Calculated properties

crystal & symmetry & case & functional & remark & result & experiment \\
\hline
Br2Cl2FrK2Rb & P2/m & - & MS1 & - & formation energy -1.98 eV/atom & - \\
scheelite-type BaMoO4 & - & Mg replacing Mo (Mg(Mo)), on 1 of 4 sublattice sites & rMS-RPBEl & doubtful: the result may owe much to the strain of another method's geometry & net spin moment of the cell 2 μB; largest spin moment on one atom 0.465 μB & - \\
MgLaNO & Pca21 & - & SevenNet-l3i5 (machine-learned potential) & - & lowest optical phonon at the zone centre (negative if imaginary) 92.08 cm⁻¹ & - \\
(10-10) As2SiTi3Zr3 surface & P-62m & 17.9 Å thick & r²SCAN & - & mean distance to the nearest neighbour 2.649 Å; distance between the film's outermost nuclei 16.61 Å; shortest distance between two atoms 2.521 Å & - \\
(010) Al5Co2Rh2Ru surface & Cm & 4.1 Å thick & r²SCAN & - & density of states within about 0.2 eV of the Fermi level 0.470 states/eV per atom; spin polarisation near the Fermi level 5.01 %; largest spin moment on one atom 1.673 μB & - \\
Ta3Se12I & P4/mnc & - & PET-OMat-S (machine-learned potential) & - & formation energy -0.55 eV/atom & - \\
W3FeS4 & P-1 & - & MACE-MPA-0 (machine-learned potential) & - & volume 16.6 Å³/atom & - \\
ZrNi5Al4 & P4/mmm & (110) surface, 6.1 Å film & DFT-LDA & - & work function 4.32 eV & - \\
Zr6CuTe2 & P31m & - & r2SCAN+SOC & - & density of states within about 0.4 eV of the Fermi level 0.609 states/eV per atom & - \\
P2S3SbY6 & P-1 & - & rev-vdW-DF2 & - & density of states within about 0.4 eV of the Fermi level 0.318 states/eV per atom & - \\
CdGaInO4 & Cm & Cu replacing Cd (Cu(Cd)), on 1 of 4 sublattice sites & r2SCAN+D4 & - & net spin moment of the cell 1 μB; largest spin moment on one atom 0.681 μB & - \\
RhCuAl2 & Fm-3m & neutral Cu-on-Al antisite, 32-atom cell, from the pure elements & r²SCAN & doubtful & formation energy 0.91 eV & - \\
CoCuAl & P21/m & (100) surface, 15.4 Å film & r2SCAN+rVV10 & doubtful: it includes the strain energy of another functional's geometry & surface energy 2.14 J/m2 & - \\
wolframite-type MgMoO4 & P2/c & Si replacing Mg (Si(Mg)), Si doping level: 25% & LDA (VWN) & doubtful: a missing or small moment may come from starting with too little spin, or none & net spin moment of the cell 0.001 μB; largest spin moment on one atom 0.000 μB & - \\
α-quartz GeO2 & P3_121 & Ir replacing Ge (Ir(Ge)), on 1 of 9 sublattice sites & HSE & - & computed widest gap near the Fermi level 2.537 eV; computed gap between filled and empty levels 2.537 eV; net spin moment of the cell 1 μB; largest spin moment on one atom 0.482 μB & undoped GeO2 (hexagonal, quartz type, P3121): band gap 6.6 eV \\
Rb2TiF5 & Immm & (010) surface, 15.8 Å film & MACE-MPA-0 (machine-learned potential) & - & surface energy 0.42 J/m2 & - \\
Ga2Mg2S2Se3 & - & Cl replacing S (Cl(S)) in a sheet, Cl doping level: 25% & r²SCAN & doubtful: the k-mesh, or the interpolation on it, may be too coarse & work function 4.13 eV & - \\
AgInSc4Zn2 & R-3m & Ga replacing Zn (Ga(Zn)), on 1 of 8 sublattice sites & TM & - & density of states within about 0.4 eV of the Fermi level 0.818 states/eV per atom & - \\
Ca3VN3 & Cmcm & - & GGA-PBEsol & - & volume 15.5 Å³/atom & volume 16.04 Å³/atom (diffraction) \\
(11-20) Ni3PdPt2 surface & P3m1 & 4.0 Å thick & HSE & doubtful: it includes the strain energy of another functional's geometry & surface energy 1.79 J/m2 & - \\
(11-20) ordered In0.75Al0.25As surface & P3m1 & 10.5 Å thick & DFT-LDA & - & computed smallest direct gap 0.904 eV & - \\
Au3La & P6_3/mmc & - & HSEsol & - & volume 21.8 Å³/atom & - \\
(010) GaNi4Ta surface & C2/m & 3.9 Å thick & HSE & doubtful: it includes the strain energy of another functional's geometry & surface energy 2.47 J/m2 & - \\
Ge4SiSn & P1 & - & r2SCAN+rVV10+SOC & - & density of states within about 0.4 eV of the Fermi level 0.034 states/eV per atom & - \\